Simulation summary

In experiments on AgInTe2 (I-42d), the volume is 33.02 Å³/atom (diffraction). Within PET-OMAD-S (machine-learned potential), silver indium ditelluride chalcopyrite is found to have an atomic volume of 33.2 Å³/atom.
In the lab, Cu3P (P63cm) shows a volume of 12.61 Å³/atom (diffraction). Within PBE+D3, cuprous phosphide (P6₃/mmc, no. 194) is found to have an atomic volume of 12.3 Å³/atom.
Experiment gives Rb (Im-3m) at ambient pressure a volume of 88.37 Å³/atom (77 K, diffraction). Within DFT-PBEsol, elemental rubidium (Im3̄m, no. 229) (under an applied pressure of 8 GPa) is found to have an atomic volume of 40.7 Å³/atom.
Within Tersoff (force field), zinc-blende SiGe (F-43m) is found to have an atomic volume of 21.3 Å³/atom.